C2H5N11O2 (P-1): calculated and measured properties

Volume: calculated: rVV10 10.29 Å³/atom; PET-OMat-S+D3(BJ) (machine-learned potential) 10.6 Å³/atom; r²SCAN+D3(BJ)-ATM 10.27 Å³/atom; HSE06+D3 10.48 Å³/atom; r²SCAN+rVV10 9.99 Å³/atom; r²SCAN+D3(BJ) 10.17 Å³/atom | lab: 10.44 Å³/atom (153 K, diffraction)